First-principles data

* chalcopyrite cadmium tin diphosphide [I4̄2d]: PBE+D3 calculated band gap 0.42 eV [expt.: band gap 1.17 eV (chalcopyrite)]
* ZB indium(III) phosphide: HSEsol calculated minimum direct band gap 1.41 eV [expt.: band gap 1.3 eV (300 K)]
* zircon-type ytterbium orthophosphate: optB88-vdW average volume per atom 11.9 Å³ per atom [expt.: volume 11.52 Å³/atom (diffraction)]
* Dy2S3 [Pnma]: AM05 average volume per atom 20.7 Å³ per atom [expt.: volume 21.38 Å³/atom (diffraction)]
* γ-cuprous bromide: vdW-DF-cx C33 58.6 GPa, C44 16.2 GPa, C66 16.2 GPa [expt.: C44 14.7 GPa]
* triclinic O₁₁Pb₂Se₂V₂ [P1̄]: GGA-PBE average volume per atom 14.9 Å³ per atom [expt.: volume 14.04 Å³/atom (293 K, diffraction)]
* cubic aluminium antimonide [F4̄3m]: r2SCAN-L average volume per atom 29.5 Å³ per atom [expt.: volume 28.86 Å³/atom (diffraction)]
* cubic silver tungsten oxide: optB88-vdW calculated band gap 1.63 eV [expt.: band gap 3.21 eV (powder, diffuse reflectance)]
* orthorhombic calcium zirconium oxide [Pnma]: vdW-DF2 average volume per atom 13.6 Å³ per atom [expt.: volume 12.87 Å³/atom (diffraction)]
* kagome-staircase nickel orthovanadate: vdW-DF3-opt2 rigidity modulus μ of the isotropic aggregate 65.0 GPa, isotropic Young's modulus 169 GPa, effective isotropic Poisson ratio 0.299, C11 221 GPa, C12 98.3 GPa, C13 94.4 GPa
* L12 Pd₃Sn: MS2 E_form -0.54 eV/atom
* monoclinic CrNaO₆Si₂ [C2/c]: MS2 E_form -2.61 eV/atom
* hexagonal GeMn₃ [P6₃/mmc]: HSEsol net spin moment 1.02 μ_B/atom [expt.: GeMn3 (D0_22, I4/mmm): saturation moment per atom 0.23 μB (298 K, composition Mn3.4Ge)]
* rhombohedral trinickel tellurate [R3]: B3LYP calculated minimum direct band gap 3.52 eV [expt.: optical gap 2.6 eV (roughly, the onset of strong interband transitions, at 4.2 and 300 K, from optical transmittance, on a single crystal)]
* Mn3O4 [I41/amd]: r2SCAN+D4 (remark: without LO-TO splitting) highest optical phonon frequency at Γ 631 cm-1 [expt.: highest zone-centre phonon 660 cm⁻¹ (tetragonal spinel, single crystal, 300 K, Raman scattering)]
* hashemite (barium chromate(VI)): BLYP E_form -2.59 eV/atom [expt.: formation enthalpy -1446 kJ/mol (298 K)]
* α-BiB3O6 [C2]: HSE06+D3 static dielectric constant κ 8.6 [expt.: static permittivity 13.8 (α, single crystal, 298 K, eps33 component, constant stress, impedance method)]
* tetragonal tungsten(VI) oxytetrachloride [I4]: rev-vdW-DF2 calculated band gap 1.83 eV
* alpha-sodium iridate: r2SCAN+rVV10, corrected for spin-orbit coupling E_form -1.43 eV/atom
* monoclinic BiO₈Se₂V [P2₁/c]: GGA-PBE (remark: it relaxed far from the starting structure) average volume per atom 15.2 Å³ per atom [expt.: volume 13.71 Å³/atom (293 K, diffraction)]
* PdIn [Pm-3m]: r2SCAN+D3 E_form -0.59 eV/atom [expt.: formation enthalpy -0.6364 eV/atom (powder, 320 K, liquid-tin solution calorimetry)]
* CsBi3Se5 [Pnma], on the r2SCAN+rVV10 structure: HSE06 hybrid DFT calculated band gap 1.49 eV
* Zn3P2S8 [P-4n2]: HSE06 hybrid DFT calculated band gap 3.59 eV [expt.: band gap 3.12 eV (optical)]
* magnesite (magnesium carbonate): r2SCAN+rVV10 E_form -2.26 eV/atom [expt.: formation enthalpy -265 kcal/mol (298 K)]